crystal  symmetry  case  method  result  experiment
Al1 Cu2 Mo1  P4mm, #99  -  MACE-MPA-0 (machine-learned potential)  B_0 169 GPa  -
delta-HfN  -  +2% biaxial strain in the (111) plane  hybrid DFT (HSE06)  theoretical energy gap 0.00 eV  unstrained HfN (Fm-3m): band gap 0 eV (a metal, no gap)
F6 K1 Li1 Zr1  P312, #149  -  hybrid DFT (HSE06)  theoretical E_g^dir 9.502 eV; G_VRH 12.19 GPa; Hill-averaged Young's modulus 31.51 GPa; C11 49.67 GPa; C12 22.30 GPa; C13 14.84 GPa  -
beta-Sn  I4_1/amd, #141  -2.4% uniaxial strain along [100]  HSE12s  volume 27.0 Å3/atom  unstrained Sn (I41/amd): volume 27.06 Å³/atom (298 K, diffraction)